InGa6AlN8 [P-42m] | DFT-PBEsol | volume 12.1 Å³/atom
BaMgF₂Br₂ [Cm] | PET-MAD-S 1.6 (machine-learned potential) | lowest optical phonon at the zone centre (negative if imaginary) 45.25 cm⁻¹
ordered AlP₀.₅As₀.₂₅Sb₀.₂₅ [Pmm2], +1% [100] uniaxial strain | DFT-PBE | volume 23.7 Å³/atom
BAlAsSb [Pmm2] | PET-MAD-S 1.6 (machine-learned potential) | shear modulus (Hill average) 48.80 GPa | Young's modulus (Hill average) 120.6 GPa | Poisson's ratio (Hill average) 0.236 | Vickers hardness (empirical estimate) 7.369 GPa | longitudinal speed of sound in a polycrystal 5.468 km/s | transverse speed of sound in a polycrystal 3.216 km/s
ordered Cd₀.₂₅Zn₀.₂₅Hg₀.₅Te [P4̄2m], +2% [001] uniaxial strain | DFT (LDA) (remark: without LO-TO splitting) | highest zone-center phonon 173 cm-1
ordered Zr₀.₅Ti₀.₅WSi₂ [Pm], [010]–[001] shear strain: +4.5% | DFT-PBEsol | mean distance to the nearest neighbour 2.500 Å | shortest distance from Zr to its first shell of neighbours 2.561 Å | longest distance from Zr to its first shell of neighbours 2.741 Å
LiPd₂Cd [Fm3̄m] | DFT-PBEsol (remark: without LO-TO splitting) | highest zone-center phonon 347 cm-1
Sn4Hf3GeN8 [Pm], +0.5% biaxial strain in the (100) plane | DFT-PBE | electron effective mass 0.47 m_e
ordered LiTa₀.₅Nb₀.₅O₃ [R3] | DFT-PBEsol | volume 10.5 Å³/atom
Fe₆CuNi [P4/mmm] | MACE-MPA-0 (machine-learned potential) | shear modulus (Hill average) 48.83 GPa | Young's modulus (Hill average) 133.8 GPa | elastic constant C11 273.4 GPa | elastic constant C12 65.49 GPa | elastic constant C13 172.1 GPa | elastic constant C33 188.3 GPa
Ti2Nb3CrN6 [P3m1], -1% uniaxial strain along [11-20] | DFT-PBEsol | density of states within about 0.4 eV of the Fermi level 0.429 states/eV per atom | spin polarisation near the Fermi level 0.22 % | largest spin moment on one atom 2.177 μB | energy relative to the unstrained cell 1.270 meV/atom | uniaxial stress, positive in tension -3.960 GPa
ZnSiCl₆ [P3̄] | DFT (r2SCAN) | formation energy -1.13 eV/atom
ferroelectric LiTaO3 [R3c] | SevenNet-l3i5+D3(BJ) (machine-learned potential) | volume 10.6 Å³/atom [measured: volume = 10.56 Å³/atom (diffraction)]
GaB₄N₃P₂ [R3m] | GFN1-xTB (tight binding) | elastic constant C13 89.72 GPa | elastic constant C33 492.5 GPa | elastic constant C44 109.5 GPa
LiSbSe₂ [P3m1] | DFT-PBEsol (remark: without LO-TO splitting) | highest zone-center phonon 220 cm-1
ordered Zr₀.₅Ti₀.₅O₂ [P4̄2₁m] | PET-OMat-S (machine-learned potential) | volume 11.9 Å³/atom
RbPb₂PBr₂ [P6̄m2], (0001) plane strained biaxially by +1% | DFT-PBE | strain normal to the (0001) plane -0.629 %
ordered W₀.₂₅Mo₀.₇₅S₁.₂₅Se₀.₇₅ [Cm], (100) plane strained biaxially by +2.4% | r²SCAN+D3(BJ)-ATM | electron effective mass 0.55 m_e
vanadium diselenide (VSe₂), nanosheet | DFT (LDA) | largest spin moment on one atom 0.640 μB
BaPbHf₂O₆ [P4/mmm] | DFT-PBEsol | lowest optical phonon at the zone centre (negative if imaginary) -82.75 cm⁻¹
B3 zinc oxide | PBEsol+U | bulk modulus 145 GPa [measured: ZnO (P63mc): bulk modulus = 139.4 GPa (adiabatic)]
MnZnAsCl [Cm] | PBE+D3(BJ) | lattice constant a 7.097 Å | lattice constant b 4.148 Å | lattice constant c 6.350 Å | density 4.099 g/cm³ | mean distance to the nearest neighbour 2.424 Å | β of the conventional cell 90.38 °
cubic PbZrO3 [Pm-3m] | DFT-PBEsol | formation energy -2.48 eV/atom
Sr₂NiCoO₆ [P4/mmm] | DFT-PBEsol | magnetic moment 0.36 μB/atom